Simulation summary

[DFT (PBEsol)] RbBSe₃ (space group P2₁/c), biaxial ε∥ = -0.8%, (100) plane: conduction-band effective mass = 0.88 m0
[MS2] AlPb₂NbO₆ (space group Pmm2), same cell size and shape as ScPb₂NbO₆ (remark: doubtful): conduction-band effective mass = 1.30 m0
[DFT (PBE)] Ti₃MoSi₈ (space group C222), biaxial ε∥ = -0.5%, (001) plane: DOS within ~0.4 eV of EF = 0.319 states/eV per atom
[DFT (LDA)] Al₂B₄N₃P₃ (space group P3m1) (remark: doubtful: it includes the strain energy of another functional's geometry): enthalpy of formation = -0.15 eV per atom
[DFT (LDA)] GeSiO₄ (space group C2), biaxial ε∥ = -2%, (001) plane: strain energy = 2.692 meV atom⁻¹, ⟨σ∥⟩ (tension positive) = -1.579 GPa
[DFT (r2SCAN)] CeCuSn (space group P6₃mc), same cell size and shape as CeAgSn: DOS within ~0.2 eV of EF = 1.832 states/eV per atom, spin polarization P close to the Fermi level = 95.34 %, maximum local spin moment = 0.925 μB
[DFT (PBEsol)] Hf₂ZrSe₆, nanosheet, +3% in-plane biaxial strain: conduction-band effective mass = 0.39 m0
[HSE06@PBE] K₅AgSe₃ (space group P6̄2m), biaxial ε∥ = +0.75%, (0001) plane: theoretical minimum direct energy gap = 1.953 eV
[DFT (PBE)] příbramite (copper antimony diselenide) (space group Pnma), biaxial ε∥ = +2.4%, (010) plane: strain energy = 5.608 meV atom⁻¹, ⟨σ∥⟩ (tension positive) = 1.487 GPa
[PBE+D3(BJ)] cubic boron monophosphide: incompressibility = 171 GPa; vs lab value: bulk modulus 174 GPa (zinc blende, powder, 300 K, XRD in diamond anvil cell)
[GW (G0W0@PBE)] Ba₂ZrTiO₆ (space group Fm3̄m), biaxial ε∥ = +0.5%, (001) plane: theoretical minimum direct energy gap = 3.746 eV
[DFT (PBE)] KLaSn2O6 (space group P4/mmm): theoretical Eg = 1.58 eV